Simulation summary

Crystal & Space group & System & Functional & Remark & Result & experimental value \\
\hline
CdTiVO4 & Cm & - & HSE06 hybrid DFT & - & largest local spin magnetic moment μ$_{spin}$ 2.349 Bohr magnetons & - \\
Zr3N4 & R-3m & - & LAK & doubtful: it includes the strain energy of another functional's geometry & energy difference ΔE with respect to the I-43d phase -45.27 meV/atom & - \\
TaWN$_{2}$ & P-6m2, No. 187 & -3.6% biaxial strain in the (0001) plane & r2SCAN meta-GGA & - & lowest optical phonon frequency at Γ (imaginary shown as negative) 139.4 1/cm & - \\
ordered Mo$_{0.75}$W$_{0.25}$Te$_{2}$ & Imm2, No. 44 & -0.8% uniaxial strain along [100] & r²SCAN+rVV10 & - & total energy per atom referenced to zero strain 0.693 meV/atom; σ (uniaxial, tension positive) -1.010 GPa & - \\
LaNi$_{4}$Si & Cmmm, No. 65 & - & SevenNet-l3i5 (machine-learned potential) & - & volume per atom 14.4 Å³ per atom & - \\
C$_{6}$H$_{5}$IN$_{2}$ & P-1, No. 2 & - & r²SCAN+D3(BJ) & doubtful & electron effective mass m* 4.16 m₀ & - \\
MnTiVSe$_{4}$ & Cm, No. 8 & spins up-down-up-down & WC & - & N(E) within ~0.4 eV of E$_{F}$ 0.663 states/eV per atom; largest local spin magnetic moment μ$_{spin}$ 3.428 Bohr magnetons; energy difference ΔE with respect to the FM-initialised solution -16.48 meV per Mn atom & - \\
C30H36Br2N2O4 & P-1 & at 1.5 GPa & r²SCAN+D4 & - & volume per atom 8.4 Å³ per atom & C30H36Br2N2O4 (P-1) at ambient pressure: volume 9.52 Å³/atom (153 K, diffraction) \\
Fe$_{3}$PtPd$_{2}$Ni$_{2}$ & Amm2, No. 38 & -0.5% biaxial strain in the (010) plane & PET-OMat-S (machine-learned potential) & - & volume per atom 13.1 Å³ per atom & - \\
HfO2 & Pca21 & +2.25% shear strain between [010] and [001] & HSE06 hybrid DFT & - & mean nearest-neighbor separation 2.062 Å; shortest Hf nearest-neighbour distance 2.027 Å; first-shell Hf bond distance (max.) 2.262 Å & - \\
Mo$_{6}$Al$_{7}$ & R-3m, No. 166 & +2% uniaxial strain along [0001] & DFT-LDA & - & computed E$_{gap}$ 0.00 eV & - \\
C$_{2}$N$_{2}$Te$_{4}$ & P2$_{1}$/c, No. 14 & - & rVV10 & - & formation enthalpy 0.44 eV per atom & - \\
Co$_{4}$IrPtNi$_{2}$Al$_{8}$ & Fmm2, No. 42 & - & MACE-MPA-0 (machine-learned potential) & - & volume per atom 12.4 Å³ per atom & - \\
CuMo$_{8}$ & I4/mmm, No. 139 & +1% uniaxial strain along [110] & HSE06 hybrid DFT & - & volume per atom 15.2 Å³ per atom & - \\
PbCdZn$_{2}$Se$_{4}$ & P3m1, No. 156 & - & vdW-DF-cx & - & formation enthalpy -0.48 eV per atom & - \\
ScZrN & P-6m2, No. 187 & - & rMS-RPBEl & doubtful: it includes the strain energy of another functional's geometry & formation enthalpy -1.16 eV per atom & - \\
BaSrAu2S2Cl2 & P4mm & - & TM & doubtful & hole effective mass m$_{h}$* harmonically averaged over directions 3.774 m₀ & - \\
TiPtO$_{4}$ & Cmmm, No. 65 & - & DFT-LDA & doubtful: it includes the strain energy of another functional's geometry & energy difference ΔE with respect to the Imm2 phase -11.39 meV/atom & - \\
Ag$_{8}$In$_{3}$Sn & R3m, No. 160 & +2% uniaxial strain along [0001] & HSE12 & - & N(E) within ~0.4 eV of E$_{F}$ 0.293 states/eV per atom; total energy per atom referenced to zero strain 1.862 meV/atom; σ (uniaxial, tension positive) 1.581 GPa & - \\
InGa2Al3N6 & P3m1 & - & r2SCAN meta-GGA & - & Debye temperature from elastic constants 672.5 K & - \\
LiN$_{3}$ & R-3m, No. 166 & - & evGW0@r²SCAN & - & computed E$_{gap}$ 7.56 eV & - \\
IrPd7 & Fm-3m & - & LDA (VWN) & - & N(E) within ~0.2 eV of E$_{F}$ 1.747 states/eV per atom & - \\
K$_{3}$Li$_{2}$Nb$_{5}$O$_{15}$ & P4/mbm, No. 127 & -1.5% biaxial strain in the (110) plane & DFT (PBEsol) & - & hole effective mass m$_{h}$* harmonically averaged over directions 1.991 m₀; total energy per atom referenced to zero strain 6.967 meV/atom; average in-plane stress (tensile positive) -5.985 GPa & - \\
CoAg$_{3}$Cu$_{4}$ & P2/m, No. 10 & - & EAM (force field) & - & volume per atom 14.1 Å³ per atom & - \\